orthorhombic SnGeSeTe [Amm2, #38], (001) plane strained biaxially by -0.75% by GGA-PBEsol → distance from selenium to the furthest atom in its first coordination sphere 3.153 angstrom, out-of-plane strain ε$_{⊥}$ for the (001) orientation 0.025 %
orthorhombic AlB$_{5}$As$_{6}$ [Amm2, #38] by vdW-DF (remark: doubtful: it relaxed to a cell whose proportions differ from the given one's by over 8%) → V/N 21.9 Å³/atom
AlGa2N3 [Imm2] by GGA-PBEsol → density 5.211 g/cm³, mean nearest-neighbor separation 1.909 angstrom, a 3.154 angstrom, lattice constant b 9.459 angstrom, cell length c 4.453 angstrom, ⟨d$_{NN}$⟩ (Al site, 4-fold coordination) 1.893 angstrom
germanium(IV) selenide (GeSe$_{2}$), two-dimensional (2D) nanosheet by revTPSS → theoretical VBM–CBM gap 0.00 eV
cubic NiZrF$_{6}$ [Fm$\bar{3}$m, #225] by PW91 → highest spin moment of any atom 1.750 μ_B
trigonal Zn$_{2}$SeTe [P3m1, #156], (11$\bar{2}$0) plane strained biaxially by -0.75% by Stillinger-Weber (force field) (remark: without LO-TO splitting) → top zone-centre optical mode 317 cm-1
TiReS2Se2 [R3m] by optB88-vdW → mean density of states in a window of roughly ±0.2 eV centred on E$_{F}$ 0.681 states/eV per atom
tetragonal GeSi$_{3}$ [P$\bar{4}$m2, #115] by GGA-PBE → Hill shear modulus 59.13 GPa, E$_{VRH}$ 142.8 GPa, C$_{11}$ 168.0 GPa, C$_{12}$ 25.62 GPa, C$_{13}$ 51.27 GPa
orthorhombic W$_{2}$MoO$_{9}$ [Cmmm, #65], (001) plane strained biaxially by +2.4% by GGA-PBEsol (remark: doubtful) → ΔE vs. the undeformed cell 22.82 meV per atom
orthorhombic LaTaN$_{2}$O [Fmmm, #69], ε_[010] = -2%, uniaxial by r2SCAN meta-GGA (remark: doubtful) → hole effective mass (harmonic mean over directions) 0.318 m0
orthorhombic IrCoSi$_{2}$ [Pmn2$_{1}$, #31] by GGA-PBE → V/N 13.1 Å³/atom
cubic CoTi [Pm$\bar{3}$m, #221] by LAK → mean density of states in a window of roughly ±0.2 eV centred on E$_{F}$ 0.495 states/eV per atom, mean carrier speed at the Fermi energy 4.387 10⁵ m/s, spin polarisation near the Fermi level 68.43 %, highest spin moment of any atom 1.653 μ_B
KNbO3 [P4mm] by PET-OMat-S (machine-learned potential) → V/N 13.7 Å³/atom; vs expt.: volume 12.98 Å³/atom (diffraction)
tetragonal Ca$_{2}$HfZrO$_{6}$ [P4/mmm, #123] by r2SCAN meta-GGA → V/N 13.8 Å³/atom
gallium monoselenide (GaSe), two-dimensional (2D) nanosheet, uniaxial strain ε$_{yy}$ = -1.5%, y in-plane and ⊥ shortest lattice vector by PBE+D3 → theoretical VBM–CBM gap 1.99 eV
cubic chromium(III) nitride by DFT-LDA (remark: not the ground state) → V/N 8.0 Å³/atom; vs expt.: volume 8.92 Å³/atom (diffraction)